Calculated properties

At the DFT-PBE level, β-lithium orthovanadate shows a volume per atom of 10.9 Å³ per atom. In the lab, it shows a volume of 10.65 Å³/atom (diffraction).
According to DFT-PBEsol, TaNbAl6 [P-6m2] has a volume per atom of 15.8 Å³ per atom.
According to vdW-DF-C09, ordered SnS$_{0.25}$Se$_{0.75}$ [Pm] has a volume per atom of 25.9 Å³ per atom.
At the DFT-r2SCAN level, nitratine (NaNO3) [R-3c] (at 4 GPa) shows a volume per atom of 11.0 Å³ per atom. In the lab, NaNO3 (R-3c) at ambient pressure shows a volume of 12.69 Å³/atom (diffraction).
According to DFT-PBEsol, ZrTa$_{4}$W$_{3}$C$_{8}$ [R3m] ((0001) biaxial strain, ε = -0.8%) has a volume per atom of 10.8 Å³ per atom.
At the PET-OMat-S (machine-learned potential) level, PbGe$_{3}$ [C2/m] shows a volume per atom of 28.5 Å³ per atom.
At the DFT-PBE level, PbCu$_{2}$ [I4/mmm] shows a volume per atom of 17.9 Å³ per atom.
At the PBE+D3(BJ) level, ordered HfSe$_{1.25}$Te$_{0.75}$ [Cm] (Cm configuration, 50% heteroatomic pairs) shows a volume per atom of 26.1 Å³ per atom.
According to DFT-PBEsol, Pd$_{4}$Au$_{3}$Ag$_{2}$Sn$_{3}$ [P$\bar{3}$m1] ((11$\bar{2}$0) biaxial strain, ε = -2.4%) has a volume per atom of 16.8 Å³ per atom.
At the PET-OMat-S (machine-learned potential) level, InGaN2 [Pmn21] shows a volume per atom of 13.8 Å³ per atom.
At the GFN1-xTB (tight binding) level, ordered Sn$_{0.375}$Ge$_{0.625}$ [P3m1] (uniaxial [11$\bar{2}$0] strain of +0.75%) shows a volume per atom of 27.4 Å³ per atom.
According to PET-OMat-S (machine-learned potential), ordered TiSi$_{0.5}$Ge$_{0.5}$O$_{4}$ [Imm2] ((001) biaxial strain, ε = -2%) has a volume per atom of 9.5 Å³ per atom.